Simulation summary

| compound | symmetry | lab value | functional | result |
|---|---|---|---|---|
| AgBe2Cl6 | C2/c | - | HSE06 | sizes of the largest moments within atomic spheres (Ag) 0.40 μB; sizes of the largest moments within atomic spheres (Cl) 0.14 μB |
| Ba2CuF6 | C2/m | - | HSE06 | sizes of the largest moments within atomic spheres (Cu) 0.82 μB |
| rhombohedral GeV(BO₃)₂ | No. 148 | - | HSE06 | sizes of the largest moments within atomic spheres (V) 2.32 μB |
| LiFe(SO4)2 | P21 | LiFe(SO4)2 (P21/c): ordered moment 4.33 μB (for Fe, 1.85 K, neutron powder diffraction) | HSE06 | sizes of the largest moments within atomic spheres (Fe) 4.10 μB |
| orthorhombic SrAg₂F₆ | No. 63 | - | HSE06 | sizes of the largest moments within atomic spheres (Ag) 0.59 μB; sizes of the largest moments within atomic spheres (F) 0.14 μB |
| orthorhombic Mg₂CoV₂O₈ | No. 64 | - | HSE06 | sizes of the largest moments within atomic spheres (Co) 2.60 μB |
| triclinic Li₄Ni₅O₁₀ | No. 2 | - | HSE06 | sizes of the largest moments within atomic spheres (Ni) 1.69 μB; sizes of the largest moments within atomic spheres (O) 0.13 μB |
| trigonal TlZnCrF₆ | No. 149 | - | HSE06 | sizes of the largest moments within atomic spheres (Cr) 2.44 μB |
| monoclinic Ca₃Ni₂Si₄O₁₄ | No. 15 | - | HSE06 | sizes of the largest moments within atomic spheres (Ni) 0.94 μB |
| monoclinic SrPb₂CrCl₈ | No. 10 | - | HSE06 | sizes of the largest moments within atomic spheres (Cr) 3.49 μB |
| orthorhombic Sr₂Fe₂O₅ | No. 55 | Sr2Fe2O5 (Pnma): ordered moment 4.5 μB (for Fe, 77 K) | HSE06 | sizes of the largest moments within atomic spheres (Fe) 3.78 μB |
| CoPtGeAs | P3m1 | - | HSE06 | sizes of the largest moments within atomic spheres (Co) 1.53 μB |
| trigonal Cs₃Na₂LaF₉ | No. 164 | - | HSE06 | sizes of the largest moments within atomic spheres (F) 0.34 μB |
| ZnCoPdO4 | Imma | - | HSE06 | sizes of the largest moments within atomic spheres (Co) 2.61 μB |
| cubic Cs₂GaCrF₆ | No. 225 | - | HSE06 | sizes of the largest moments within atomic spheres (Cr) 2.45 μB |
| monoclinic CaMo₃(BO₃)₄ | No. 5 | - | HSE06 | sizes of the largest moments within atomic spheres (Mo) 1.73 μB |
| cubic Cs₂CaVCl₆ | No. 225 | - | HSE06 | sizes of the largest moments within atomic spheres (V) 2.51 μB |
| triclinic C₁₃H₁₁Cl₂CuN₃OS | No. 2 | - | HSE06 | sizes of the largest moments within atomic spheres (Cu) 0.64 μB |
| rhombohedral Ni₃PaO₆ | No. 146 | - | HSE06 | sizes of the largest moments within atomic spheres (Ni) 1.71 μB |
| triclinic C₁₀H₈CuN₂O₆V₂ | No. 2 | - | HSE06 | sizes of the largest moments within atomic spheres (Cu) 0.74 μB |
| Na3CrO4 | P21 | - | HSE06 | sizes of the largest moments within atomic spheres (Cr) 0.78 μB |
| triclinic LiSeBr₄ | No. 2 | - | HSE06 | sizes of the largest moments within atomic spheres (Se) 0.33 μB |
| Ca2MnBr6 | P-31m | - | HSE06 | sizes of the largest moments within atomic spheres (Mn) 4.58 μB |
| orthorhombic CaCuO₂ | No. 63 | CaCuO2 (P4/mmm): ordered moment 0.51 μB (for Cu) | HSE06 | sizes of the largest moments within atomic spheres (Cu) 0.67 μB |